Formula	Space group	Case	measured	Method	Remark	Result
YCsSe4	P4/nbm	(001) surface plane	-	r2SCAN	-	surface energy 0.30 J/m²
β-Al2SrO4	P6_322	(0001) surface plane	-	band alignment in G0W0 (on r2SCAN's bands)	about 0.4 eV more on a face of like energy; the crystal distorts in a learned potential	ionisation energy by G0W0 at the most stable face 8.01 eV; electron affinity by G0W0 1.57 eV
PtTa	P4/mmm	-	-	r2SCAN	-	shear modulus 129 GPa; Young's modulus 333 GPa
SnGeS3	P21/c	-	band gap 2.23 eV	HSE06	-	computed least direct gap 2.34 eV
Ir2Si	Pnma	single silver impurity atom	-	r2SCAN	-	heat of solution of Ag 1.25 eV; heat of solution of Ag at saturation 1.25 eV; change of volume by one atom of Ag 3.3 Å³
CoFe15P64	C2	-	-	HSE06	-	computed band gap 0.56 eV
RaHfO3	Pm-3m	-	-	HSE06	-	computed least direct gap 5.25 eV; computed band gap with spin-orbit coupling 5.01 eV
CdCs4As14	P2_1/c	-	-	r2SCAN+rVV10	-	bulk modulus 15 GPa
X2-Sc2SiO5	-	-	-	r2SCAN+rVV10	-	formation energy -3.61 eV per atom
Sn3PdSr	I4mm	-	-	r2SCAN	-	density 6.94 g/cm³; energy above competing phases -15 meV/atom; cohesive energy 3.73 eV/atom; states at Fermi level 0.36 per eV per atom
V12Li2O29	C2/m	-	-	r2SCAN+U	-	density 3.61 g/cm³; energy above competing phases 40 meV/atom; states at Fermi level 0.08 per eV per atom
Rh7Ir3	C2/m	-	-	PBEsol	-	formation energy -0.02 eV per atom
Y3SnTe2	C2/c	-	-	r2SCAN	-	density 5.94 g/cm³; energy above competing phases -17 meV/atom; cohesive energy 4.77 eV/atom; states at Fermi level 0.32 per eV per atom
Pb2Fe3	R-3m	-	-	r2SCAN	-	largest atomic moment 2.77 μB; magnetisation 1.02 T; size of the spin polarisation at Fermi level 41 %; lead of parallel spins over the best other order 36 meV per magnetic atom
monoclinic Cu2GeS3	Cc	-	density 4.36 g/cm³	r2SCAN	-	density 4.48 g/cm³; energy above competing phases 9 meV/atom; cohesive energy 3.83 eV/atom
PdGe32Si31	P-43m	(110) surface	-	r2SCAN	-	surface energy 1.35 J/m²
Nb9IrSe20	P-1	-	-	r2SCAN+rVV10	-	density 6.47 g/cm³; energy above competing phases 59 meV/atom; cohesive energy 4.99 eV/atom; states at Fermi level 0.34 per eV per atom
rock-salt ScN	-	-	density 4.21 g/cm³ (B1), cohesive energy 6.7 eV per atom (rock-salt)	r2SCAN+rVV10	-	density 4.33 g/cm³; cohesive energy 6.76 eV/atom
ordered Sr0.5Ca0.5O	P4/mmm	-	-	HSE06	-	computed least direct gap 4.94 eV
In6MoO12	R-3	-	-	HSE06	-	computed least direct gap 3.82 eV; computed band gap with spin-orbit coupling 3.74 eV; density 6.98 g/cm³
HgK6Se4	P6_3mc	-	-	r2SCAN+rVV10	-	formation energy -1.19 eV per atom
Mo2Nb6Hf	C2/m	(100) surface plane	-	r2SCAN	-	surface energy 2.48 J/m²
Pb2Ca	I4_1/amd	-	-	r2SCAN+rVV10	-	magnetic moment 0.00 μB per atom
MgAl2Se2S2	R-3m	-	-	r2SCAN+rVV10	-	magnetic moment 0.00 μB per atom